At the r²SCAN+rVV10 level, a two-dimensional (2D) nanosheet of Ge2SeTe shows a unit cell dimension a of 4.034 Å, a b-axis lattice constant of 4.351 Å, an average nearest-neighbor distance of 2.613 Å, a z_max − z_min of the atomic positions of 8.755 Å, a minimum first-shell coordination distance d_min of Te of 2.762 Å and a maximum first-shell Te–neighbour separation r_max of 3.478 Å. According to DFT (LDA), AgLaOSe (P3m1) has a cell volume per atom of 22.3 Å3/atom. At the PET-OMAD-S (machine-learned potential) level, GeSi9 (I-4m2) shows a formation energy from the elements of 0.00 eV atom⁻¹. According to SevenNet-l3i5 (machine-learned potential), NiPt3GeSi3 (Pm) has a formation energy from the elements of -0.58 eV atom⁻¹. At the DFT-PBE level, Ti2BiKO6 (Amm2) (remark: doubtful: it includes the strain energy of another functional's geometry) shows a formation energy from the elements of -2.41 eV atom⁻¹. At the rSCAN level, TaAlCa2O6 (P4/mmm) shows a formation energy from the elements of -3.33 eV atom⁻¹. At the PBE+D2 level, L12 Ni3Ge (Pm-3m) (on the lattice of Ni3Mn) shows a Fermi-surface average of v_F of 1.651 10⁵ m/s and a maximum spin magnetic moment on a single atom of 0.000 Bohr magnetons. According to DFT-r2SCAN, CrPdO2 (C2/m) has a maximum spin magnetic moment on a single atom of 2.790 Bohr magnetons. Experiment gives CrPdO2 (R-3m) an ordered moment of 2.2 μB (for Cr, at 2 K, by neutron diffraction, on a single crystal). At the rVV10 level, gamma-GaSe (+1.5% biaxial strain in the (0001) plane) (remark: without LO-TO splitting) shows an ω_max(Γ) of 281 cm⁻¹. Experiment gives unstrained GaSe (γ, R3m) a highest zone-centre phonon of 307.4 cm⁻¹ (single crystal, 298 K, A1 mode, Raman scattering). At the SevenNet-0 (machine-learned potential) level, MgBa2S3 (P-6) shows an elastic tensor component C44 of 10.30 GPa, a Poisson's ratio from the Hill-averaged bulk and shear moduli of 0.303, a longitudinal wave speed c_L in a polycrystal of 4.203 km/s, a transverse acoustic velocity v_T in polycrystalline form of 2.235 km/s and an elastic-constant Debye temperature T_D of 219.4 K. At the DFT-PBE level, Ti2AlLiO6 (Pmm2) shows a cell volume per atom of 13.3 Å3/atom. At the PET-MAD-S 1.6+D3(BJ) (machine-learned potential) level, zinc-blende CdS (F-43m) (-0.75% biaxial strain in the (111) plane) shows a cell volume per atom of 24.8 Å3/atom. As measured, unstrained CdS (F-43m) has a volume of 24.81 Å³/atom (diffraction). According to DFT-PBE, SiGe5N8 (Pm) (remark: doubtful) has a harmonic mean of the directional hole effective masses of 8.630 m_0. According to DFT-r2SCAN, Sn2AuLi (P-3m1) (-1% uniaxial strain along [0001]) has a cell volume per atom of 22.5 Å3/atom. At the DFT (LDA) level, GaIn3N3As (Pm) (-3.6% uniaxial strain along [100]) shows an electronic density of states near the Fermi level (within about 0.2 eV) of 0.104 states/eV per atom, an energy relative to the unstrained structure of 12.29 meV/atom and a uniaxial stress (+ tensile, − compressive) of -6.364 GPa. According to SevenNet-l3i5 (machine-learned potential), Ag2Cu3Se4 (P-43m) (-1.6% biaxial strain in the (001) plane) has a cell volume per atom of 22.0 Å3/atom.